DFT results

We ran GGA-PBEsol on Ga₄AlAs₅ (space group I4̄) and found that its electron effective mass m* is 0.04 m₀.
We ran GGA-PBEsol on CoNi₃Ge₂Si₂ (space group Pm) (-1.2% (001) biaxial strain) and found that its cell parameter a is 5.224 Å, its b-axis lattice constant is 3.221 Å, its unit-cell edge length c is 5.801 Å, its mass density is 7.425 g cm⁻³, its avg. NN distance rNN is 2.280 Å and its minimum first-shell coordination distance d_min of Ge is 2.300 Å.
When PbTiO₃ (space group Amm2) (-1% (001) biaxial strain) is calculated with GW (G₀W₀@PBE), the calculated band gap is 4.0 eV.
When W₂CrO₉ (space group Cmmm) is calculated with PET-MAD-S 1.6 (machine-learned potential), the softest optical mode frequency at q = 0 (negative if unstable) is -684.6 cm⁻¹.
In the lab, Co4N (Pm-3m) shows a = 3.738 Å. When Co4N (space group Pm-3m) (no spin) is calculated with GGA-PBEsol, the cell parameter a is 3.628 Å, the mass density is 8.682 g cm⁻³ and the avg. NN distance rNN is 1.964 Å.
When WSeTe (space group P6̄m2) is calculated with rVV10, the calculated minimum vertical band gap is 0.602 eV.
When Hf₂W₂AlC₃ (space group P3̄m1) (+1.5% (0001) biaxial strain) is calculated with GGA-PBE, the density of electronic states g(E) within roughly 0.4 eV on either side of the Fermi level is 0.333 states/eV per atom, the elastic strain energy is 7.839 meV per atom and the average in-plane stress (tensile positive) is 6.095 GPa.
When Sn3S5Se (space group P3m1) is calculated with DFT-LDA (remark: doubtful: it includes the strain energy of another functional's geometry), the heat of formation is -0.5 eV/atom.
We ran r2SCAN meta-GGA on HgBi₂O₆ (space group P4₂/mnm) and found that its mass density is 9.176 g cm⁻³, its avg. NN distance rNN is 2.139 Å, its cell parameter a is 4.998 Å, its unit-cell edge length c is 10.36 Å and its mean Hg-site bond distance (CN = 6) is 2.297 Å.
When Pb₄SSe₃ (space group Pmm2) is calculated with DFT-LDA (remark: doubtful: the gap is so narrow that the bands may be inverted), the directionally averaged hole effective mass (harmonic mean) is 0.112 m₀.
When PbSi₃ (space group C2/m) is calculated with GGA-PBE, the V/N is 25 A^3/atom.
We ran GGA-PBEsol on a 2D slab of W₂MoS₄Se₂ and found that its electron effective mass m* is 0.44 m₀.
Measurements on unstrained AlP (sphalerite, F-43m) find an electronic permittivity of 7.5 (derived from refractive index measurements). Measurements on unstrained AlP (zincblende, F-43m) find a refractive index of 3 (300 K). We ran GGA-PBE on zinc-blende AlP (space group F4̄3m) (+0.8% (110) biaxial strain) and found that its softest optical mode frequency at q = 0 (negative if unstable) is 418.4 cm⁻¹, its mean clamped-ion dielectric constant is 8.172 and its long-wavelength index of refraction (isotropic average) is 2.859.
When GaScN2 (space group P-3m1) is calculated with GGA-PBEsol, the V/N is 10 A^3/atom.
When Cd₃Sc₂O₆ (space group R3m) is calculated with DFT-LDA, the V/N is 14 A^3/atom.
We ran GGA-PBEsol on MgZnO₂ (space group R3̄m) and found that its V/N is 10 A^3/atom.
When TiCoNiSi₆ (space group P3m1) (uniaxial strain ∥ [11̄00]: -2%) is calculated with AM05, the calculated band gap is 0.0 eV.
When WMoP₂Cl₂ (space group P6̄m2) is calculated with rVV10, the V/N is 19 A^3/atom.
We ran DFT-LDA on BiAsSTe₂ (space group R3m) and found that its V/N is 26 A^3/atom.
We ran GGA-PBEsol on InGa₃Al₂P₆ (space group Pm) (uniaxial strain ∥ [010]: +1.5%) and found that its calculated minimum vertical band gap is 1.409 eV.
When Ba₂OI₂ (space group Ibam) is calculated with PBE0@PBE, the calculated minimum vertical band gap is 4.955 eV.
We ran SCAN on RbZn₂BO₃H₂ (space group R32) and found that its electron effective mass m* is 0.69 m₀.
We ran GGA-PBEsol on gamma′-WCo₃ and found that its mass density is 13.39 g cm⁻³, its avg. NN distance rNN is 2.510 Å, its cell parameter a is 3.549 Å and its mean W-site bond distance (CN = 12) is 2.510 Å.
We ran GGA-PBEsol on Sc6CdB2Sb (space group P4/mmm) (+1.2% uniaxial strain along [001]) and found that its cell parameter a is 4.592 Å, its unit-cell edge length c is 9.397 Å, its mass density is 4.404 g cm⁻³, its avg. NN distance rNN is 2.497 Å, its minimum first-shell coordination distance d_min of Cd is 3.247 Å and its longest Cd–X distance (X = first-shell neighbor) is 3.277 Å.